First-principles data

crystal	symmetry	case	functional	remark	result	lab value
Er<sub>6</sub>CsCI<sub>12</sub>	R-3	-	r²SCAN	-	shear modulus G 12 GPa; tensile modulus 29 GPa	-
Fe12SiB5	Immm	-	r²SCAN	-	magnetization M 1.5 μB per atom	-
GaZnAu	F-43m	-	r²SCAN	-	E<sub>f</sub> -0.2 eV/atom	-
Ta4W2Mo3	I4/mmm	(112) surface	r²SCAN	-	workfunction 4.5 eV	-
DyS (dysprosium monosulfide)	Fm-3m	-	r²SCAN	-	calculated density 7.75 g/cc; E<sub>hull</sub> (compound itself excluded from the hull) -36 meV/atom; Fermi-level density of states 0.42 per eV per atom	-
Ag2NiO2	C2/m	-	r2SCAN+rVV10	the magnetic order is undecided	magnetization M 0.0 μB per atom	-
ZnSrSb<sub>2</sub> (100)	Pnma	-	RPA, on RPBE's structures	-	OH adsorption energy E<sub>ads</sub> calculated within the random-phase approximation (RPA) -2.24 eV	-
Pd<sub>5</sub>TcSc<sub>6</sub> (100)	Cmmm	-	r²SCAN	-	workfunction 3.8 eV	-
NbTiSbO<sub>6</sub>	P1	-	r²SCAN	-	magnetization M 0.0 μB per atom	-
SnGa<sub>2</sub>MgN<sub>4</sub>	I-42m	-	r2SCAN+rVV10	-	shear modulus G 83 GPa; tensile modulus 214 GPa	-
Rh<sub>2</sub>SrAs<sub>2</sub> (103)	I4/mmm	-	r²SCAN	-	surface formation energy 0.7 J m-2	-
InYBa<sub>2</sub>Se<sub>5</sub>	Cmc2<sub>1</sub>	-	HSE	-	calculated smallest valence-to-conduction band separation at the same k-point 2.03 eV; calculated band gap with SOC 1.92 eV	band gap = 2.31 eV (powder, diffuse reflectance)